{"compound": "zinc-blende GaN", "space_group": "F-43m", "method": "PBEsol+D3(BJ)", "remark": "doubtful: it includes the strain energy of another functional's geometry", "ΔE relative to the WZ phase [meV atom⁻¹]": 6.25}
{"compound": "KSrHgBi", "space_group": "F-43m", "method": "DD-PBE0", "calculated lowest direct bandgap [eV]": 0.906}
{"compound": "Ga2Se3", "space_group": "R-3c", "method": "DFT (LDA)", "calculated band-gap energy [eV]": 0.0, "expt.": "Ga2Se3 (phase not stated): band gap 2.0 eV"}
{"compound": "WN", "space_group": "Pm-3m", "system": "-2% biaxial strain in the (001) plane", "method": "DFT (r2SCAN)", "atomic volume [Å^3/atom]": 11, "expt.": "unstrained WN (P-6m2): volume 10.23 Å³/atom (diffraction)"}